Computed values

HfVN2 in P-6m2 by DFT (LDA) (remark: doubtful) → average band velocity magnitude at E_F 3.416 10⁵ m/s
B2 RuAl by DFT-r2SCAN (remark: doubtful) → average band velocity magnitude at E_F 5.815 10⁵ m/s
NiSb in P63/mmc, initial structure: wurtzite by TPSS (remark: doubtful) → average band velocity magnitude at E_F 5.560 10⁵ m/s
L12 AuAg3 in Pm-3m, on the lattice of MgAg3 by PBE+SOC (remark: doubtful) → average band velocity magnitude at E_F 10.22 10⁵ m/s
4H-Ag in P63/mmc, +6.75% shear strain between [1-100] and [0001] by LAK (remark: doubtful) → average band velocity magnitude at E_F 13.78 10⁵ m/s
B1 CeSb, ε_biax = +1% in the (001) plane by DFT (LDA) → average band velocity magnitude at E_F 0.786 10⁵ m/s, highest spin magnetic moment among all atomic sites 1.142 μB [measured: unstrained CeSb (Fm-3m): ordered moment = 2.06 μB (for Ce)]
In2NP in P-6m2 by PBE+D3(BJ) → average band velocity magnitude at E_F 2.268 10⁵ m/s
CuIn in P-3m1, on the lattice of AuIn by DFT-PBE (remark: doubtful) → average band velocity magnitude at E_F 8.479 10⁵ m/s
CsSi in Cmcm by DFT-PBEsol (remark: doubtful) → average band velocity magnitude at E_F 2.995 10⁵ m/s
CuScSbCl in R3m by vdW-DF → average band velocity magnitude at E_F 5.384 10⁵ m/s
NaCl-type CdSe by DFT-PBE → average band velocity magnitude at E_F 4.251 10⁵ m/s
L12 FeNi3, +0.5% [001] uniaxial strain by DFT-r2SCAN (remark: doubtful) → average band velocity magnitude at E_F 3.867 10⁵ m/s